{"formula": "KRbAuBr3Cl", "sg": "Pm", "xc": "PET-MAD-S 1.6 (machine-learned potential)", "cell volume per atom [Å^3/atom]": 34.5}
{"formula": "trigonal InAl2N3", "sg": "P3m1", "case": "at 4.5 GPa", "xc": "r²SCAN", "cell volume per atom [Å^3/atom]": 11.8}
{"formula": "LiInGe2O6", "sg": "R3", "xc": "PBEsol", "cell volume per atom [Å^3/atom]": 9.8}
{"formula": "rhombohedral Na2PbSnCl6", "sg": "R3", "xc": "r²SCAN+SOC", "cell volume per atom [Å^3/atom]": 28.9}
{"formula": "trigonal Ga4B2As3Sb3", "sg": "P3m1", "case": "+1% biaxial strain in the (0001) plane", "xc": "HSE06", "cell volume per atom [Å^3/atom]": 23.0}
{"formula": "antiperovskite Ca3SnO", "sg": "Pm-3m", "xc": "PET-OMat-S+D3(BJ) (machine-learned potential)", "cell volume per atom [Å^3/atom]": 21.9, "expt.": "volume = 22.59 Å³/atom (diffraction)"}
{"formula": "TiNiAl2", "sg": "Cmcm", "xc": "r²SCAN+rVV10", "cell volume per atom [Å^3/atom]": 14.2}
{"formula": "tetragonal Bi2OS2", "sg": "P4/nmm", "xc": "r²SCAN+D3(BJ)", "cell volume per atom [Å^3/atom]": 21.7}
{"formula": "tetragonal In2GaP2As", "sg": "I-4m2", "case": "+3% biaxial strain in the (001) plane", "xc": "PET-MAD-S 1.6+D3(BJ) (machine-learned potential)", "cell volume per atom [Å^3/atom]": 24.9}
{"formula": "Zn2C3", "sg": "C2/m", "xc": "CAM-B3LYP", "remark": "doubtful", "cell volume per atom [Å^3/atom]": 11.8}
{"formula": "orthorhombic Ga3AlP3As", "sg": "Pmm2", "xc": "GFN1-xTB (tight binding)", "cell volume per atom [Å^3/atom]": 22.4}
{"formula": "trigonal Sr2LaFeRu2O9", "sg": "P-3m1", "xc": "HSE06", "cell volume per atom [Å^3/atom]": 12.0}